Benchmark for CsPO2S (P21/c)

### Volume
| source | value | notes |
|---|---|---|
| r2SCAN | 24.25 Å³/atom | calculated |
| lab | 23.69 Å³/atom | diffraction |